First-principles data

* ThZn2Ge4O12 in P4/nbm, tetragonal: r²SCAN calculated band gap 3.28 eV
* Rh3SbTe3 (101) surface in Cm, monoclinic: RPBE RPBE-calculated oxygen adsorption energy ΔE_O* 1.43 eV, RPBE adsorption energy of OH 0.69 eV, relative adsorption energy Ead(O) − Ead(OH) at the RPBE level 0.74 eV
* Hg2P3Cl in C2/c, monoclinic: r2SCAN+rVV10 V/N 21.9 Å3/atom
* beryllium-doped GaP containing 25 mol% GaAs, with a dopant concentration of 10^17.25 cm⁻³, after growth in 10^−1 bar of hydrogen at 1000 °C and anion share 0.5 followed by annealing at 475 °C: VASP (PBEsol with hybrid band edges) base-10 logarithm of the hole concentration per cm³ 17.22, acceptor transition level relative to the VBM 0.0345 eV, log10 of the compensating charge concentration in cm⁻³ 14.19, chemical potential excess over saturation -1.24 eV
* PbRb2F6 in P-3m1, trigonal: r²SCAN formation energy from the elements -2.64 eV atom⁻¹
* 4H-SiC co-doped with Al (10^17.1 cm⁻³) and Ge (10^16.2 cm⁻³) and grown at 1300 °C with an anion share of 0.8: our DFT code (r2SCAN) base-10 logarithm of the hole concentration per cm³ 16.81, chemical potential excess over saturation -1.10 eV
* WSe2, doped with 10^19.3 cm⁻³ Nb, grown at 1100 °C with anion share 0.75: our DFT code (r2SCAN) base-10 logarithm of the hole concentration per cm³ 18.95, chemical potential excess over saturation -1.00 eV
* Sn2Th3O8 in I4/mmm, tetragonal: r2SCAN+rVV10 magnetic moment 0.00 μ_B/atom
* Pt2Ba in Fd-3m, cubic: r²SCAN V/N 21.2 Å3/atom
* Rb2SiCl6 (111) surface in Fm-3m, cubic, against: GaAs: r2SCAN+rVV10 ionization energy calculated with the slab's functional 6.66 eV, EA (slab functional) 3.13 eV
* Ag(100)|MgO|MgO|MnO at −2% strain: VASP (PBE+U) work function Φ 2.89 eV, ordering energy (ΔE_ord) 54.3 meV, 2D stress of the film -14.6 N/m, ideal work of separation 0.344 J/m2
* RbTaB2O6 in R-3, rhombohedral: r²SCAN D_calc 4.84 g/cc, energy above the convex hull of competing phases 11 meV per atom, cohesive energy of the solid 6.55 eV atom⁻¹
* calcium in Al27Ga9N36: VASP (PBE+U) Et − Ev 1.048 eV, nonradiative hole capture barrier 0.134 eV, log10 hole capture coefficient -7.52 cm³/s, temperature of the DLTS peak 512 K
* NaGe2N3 in Cc, monoclinic: HSE06 calculated minimum direct band gap 2.96 eV
* La2(CN2)NCl in Cmmm: r²SCAN V/N 18.2 Å3/atom; vs expt.: volume 18.23 Å³/atom (293 K, diffraction)
* AlIr2B2 in I4/mmm, tetragonal: PBE D_calc 12.54 g/cc, energy above the convex hull of competing phases 36 meV per atom, cohesive energy of the solid 6.54 eV atom⁻¹, N(EF) 0.42 per eV per atom
* Pa3ThAs in I4/mmm, tetragonal: r²SCAN D_calc 13.37 g/cc, energy above the convex hull of competing phases 178 meV per atom, cohesive energy of the solid 6.05 eV atom⁻¹, N(EF) 1.64 per eV per atom
* TiVCo2As2 in P-4m2: r²SCAN largest local moment 1.26 μ_B, μ0M 0.14 T, magnitude of the spin polarisation of the Fermi-level density of states 100 %, energy of the lowest non-ferromagnetic order relative to the ferromagnetic state 19.1 meV per magnetic atom
* Si: silicon with 2 Si added, in charge state +2, structure e00ec6: our DFT code (PBEsol) energy relative to the initial configuration -0.53 eV
* Ga24Rh11Li9 in C2/m, monoclinic, H interstitial: r²SCAN binding energy (BE) of one additional H atom -0.30 eV, relaxation volume of one H interstitial 3.1 Å^3, total magnetic moment of the cell with one extra H atom relative to the pristine cell 0.00 μ_B
* InPd2Dy5 in P212121, orthorhombic: r²SCAN formation energy from the elements -0.64 eV atom⁻¹
* CsCl-type OsHf (110) surface: RPBE RPBE-calculated nitrogen adsorption energy ΔE_N* -1.16 eV
* SnTi2PbO6 in C2/m, monoclinic: r2SCAN+rVV10 magnetic moment 0.00 μ_B/atom
* Al5Ga2Zn2V3 in I4/mmm, tetragonal: r²SCAN V/N 14.4 Å3/atom
* HfNa2O3 in C2/m, monoclinic: r²SCAN calculated minimum direct band gap 5.45 eV
* SrAs2O6 in P-31m: rev-vdW-DF2 D_calc 4.86 g/cc
* CsSiN2H in Immm, (110) surface: r2SCAN+rVV10 VBM depth below vacuum 2.50 eV
* hexagonal InGaO3 in P63/mmc: r2SCAN+rVV10 CBM effective mass 0.23 m0
* TiS2O7 in P3, trigonal: r²SCAN magnetic moment 0.00 μ_B/atom
* HfS3 in P21/m, monoclinic: r2SCAN+rVV10 V/N 20.4 Å3/atom
* VSbO5 in C2/c: r2SCAN+rVV10 formation energy from the elements -2.01 eV atom⁻¹
* Pt2LuSr (110) surface in Pm-3m, cubic: r²SCAN γ_surf 0.94 J/m2